DFT results

At the PBEsol level, Ca2CdSb2 in Pnma shows a V/N of 28.5 Å³ per atom. Experiment gives it a volume of 29.25 Å³/atom (120 K, diffraction).
According to MACE-MPA-0 (machine-learned potential), CaCu3Si2Ge2O12 in C2/m, no. 12 has a bulk modulus K of 216 GPa.
At the PBEsol level, the (11-20) surface of Co4Pd in R-3m (7.6 Å film) shows a surface energy of 2.36 J/m^2.
At the HSE06 level, a substitutional gallium impurity at the silicon site (GaSi) (site 2 of 3) in Ru7Ge2Si5 in P4/mmm, no. 123 (20% Ga) shows a N(E) within ~0.4 eV of E_F of 0.163 states/eV per atom.